DFT results

compound & symmetry & case & functional & remark & result & experimental value \\
\hline
NpSn3 & P4/mmm & - & PBEsol & - & mean atomic volume 24 Å3/atom & NpSn3 (Pm-3m): volume 24.77 Å³/atom (diffraction) \\
perovskite-type Mn4C & - & +3.6% uniaxial deformation along [001], cell otherwise fixed & PBEsol & doubtful & axial stress under uniaxial loading (tensile positive) 16.18 GPa & - \\
Cu1 Ni5 & P-6m2, no. 187 & under biaxial strain of +0.75% in the (0001) plane & HSE06 & - & net magnetic moment μ 0.7 μ_B/atom & - \\
zinc-blende CdTe & - & +4.5% shear, axes [001] and [110] & Stillinger-Weber (force field) & - & E_strained − E_unstrained 3.854 meV atom⁻¹; shear stress 0.796 GPa & - \\
pyrite-type PbO2 & Pa-3 & +0.5% biaxial strain in the (001) plane & mBEEF & - & E_strained − E_unstrained 0.276 meV atom⁻¹; average in-plane stress (σ_xx + σ_yy)/2 (tensile > 0) 0.905 GPa & - \\
Au1 Ir5 & P4/mmm, no. 123 & - & LDA & - & mean atomic volume 14 Å3/atom & - \\
Nb2 S8 Ta1 Zr1 & P-6m2, no. 187 & - & LDA (VWN) & - & mean density of states in a window of roughly ±0.4 eV centred on E_F 0.591 states/eV per atom & - \\
Co3 Mo1 Si5 & P3m1, no. 156 & - & mBEEF & - & mean atomic volume 13 Å3/atom & - \\